Calculated properties

With HSE06, we obtain for ordered Sb₂S₁.₅Se₁.₅ [Pm] (+1% axial strain along [010] at fixed cross-section) a calculated smallest valence-to-conduction band gap at the same k-point of 1.507 eV. When Sb2S1.5Se1.5 (alloy, Pnma) is measured, the band gap is 1.33 eV (nanostructure, optical absorption).
With HSE06@PBE, we obtain for ordered Hf₀.₅Zr₀.₅O₂ [Pmmn] (+2.25% shear, axes [100] and [001]) a calculated smallest valence-to-conduction band gap at the same k-point of 6.285 eV.
With HSEsol, we obtain for Zr3Ni3Sb4 [I-43d] (at 7.5 GPa) (remark: doubtful: the step to a band edge, which was taken from another method's bands, may not hold here) a calculated smallest valence-to-conduction band gap at the same k-point of 0.999 eV.
With HSE06@PBE, we obtain for I₂Li₂Na₂O [I4/mmm] a calculated smallest valence-to-conduction band gap at the same k-point of 4.665 eV.
Calculations on rutile-type O₂Zr (ε_biax = -2.25% in the (001) plane) with GW (G0W0 from PBE) yield a calculated smallest valence-to-conduction band gap at the same k-point of 5.203 eV. In the lab, unstrained O2Zr (monoclinic, P21/c) shows a smallest direct gap of 5.3 eV (electron energy loss spectroscopy).
With GFN1-xTB (tight binding), we obtain for CGeSi₁₄ [P3m1] (uniaxial [112̄0] strain of +1.6%) (remark: doubtful: the gap is so narrow that the bands may be crossed or inverted) a calculated smallest valence-to-conduction band gap at the same k-point of 0.109 eV.
Calculations on Al₂F₉In [P4/mmm] with PBEsol (remark: doubtful) yield a calculated smallest valence-to-conduction band gap at the same k-point of 5.005 eV.
Calculations on scheelite-type O₄SiZr (biaxially strained by +2% in the (100) plane, cell otherwise fixed) with WC yield a calculated smallest valence-to-conduction band gap at the same k-point of 4.171 eV.
Calculations on ordered WS₁.₇₅Se₀.₂₅ [Pm] (ε_biax = -2.4% in the (001) plane) with GW (G0W0 from PBE) yield a calculated smallest valence-to-conduction band gap at the same k-point of 1.614 eV.
With HSE06@PBE, we obtain for β-N₄Si₃ (ε_biax = -1.5% in the (0001) plane) a calculated smallest valence-to-conduction band gap at the same k-point of 5.822 eV. When unstrained N4Si3 (γ, spinel, Fd-3m) is measured, the band gap is 5.05 eV.
With PBEsol, we obtain for LuNbO₈Si₂ [I4̄m2] a calculated smallest valence-to-conduction band gap at the same k-point of 2.991 eV.
Calculations on Si2GeO6 [C222] (+2% uniaxial strain along [100], other dimensions held) with PBE0@PBE yield a calculated smallest valence-to-conduction band gap at the same k-point of 7.309 eV.
With PBE0, we obtain for matlockite-type BrFPb (cell parameters taken from PbFCl) a calculated smallest valence-to-conduction band gap at the same k-point of 4.293 eV.
With PBEsol, we obtain for ordered GeS₀.₂₅Se₀.₅Te₀.₂₅ [Pm] (biaxially strained by +2.25% in the (001) plane, cell otherwise fixed) a calculated smallest valence-to-conduction band gap at the same k-point of 0.780 eV.
Calculations on ordered SnS₁.₇₅Se₀.₂₅ [Pm] (uniaxial [100] strain of -3%) with HSE06@PBE yield a calculated smallest valence-to-conduction band gap at the same k-point of 1.374 eV.
With PBE, we obtain for CdHgS₃Zn [Imm2] (+6.75% shear, axes [001] and [100]) a calculated smallest valence-to-conduction band gap at the same k-point of 0.533 eV.
Calculations on tetragonal O₃PbTi (ε_biax = +1% in the (001) plane) with PBE0 yield a calculated smallest valence-to-conduction band gap at the same k-point of 4.700 eV.
Calculations on ordered Sn₀.₀₆₂₅Si₀.₄₃₇₅Ge₀.₅ [Cm] with HSE06@PBE yield a calculated smallest valence-to-conduction band gap at the same k-point of 0.984 eV.
Calculations on a 2D slab of ordered SnS₀.₅Te₀.₅ (biaxial strain ε_∥ = +2%) with PBE+SOC yield a calculated smallest valence-to-conduction band gap at the same k-point of 0.692 eV.
With r2SCAN, we obtain for Cd5HgS5Se [P3m1] (at 0.5 GPa) a calculated smallest valence-to-conduction band gap at the same k-point of 0.843 eV.
Calculations on PbGeBr6 [P312] (on the lattice of PbSnBr6) with vdW-DF-C09 yield a calculated smallest valence-to-conduction band gap at the same k-point of 0.979 eV.
Calculations on ordered ZnGe₀.₅Si₀.₅N₂ [Pc] (ε_biax = -3% in the (010) plane) with PBEsol yield a calculated smallest valence-to-conduction band gap at the same k-point of 2.964 eV.
With GW (G0W0 from PBE), we obtain for rutile GeO₂ [P4₂/mnm] (ε_biax = -2% in the (001) plane) a calculated smallest valence-to-conduction band gap at the same k-point of 3.363 eV. In the lab, unstrained GeO2 (rutile, P42/mnm) shows a band gap of 4.68 eV (10 K, optical absorption).
With HSE06@PBE, we obtain for Cd2SSe [P-4m2] a calculated smallest valence-to-conduction band gap at the same k-point of 1.522 eV.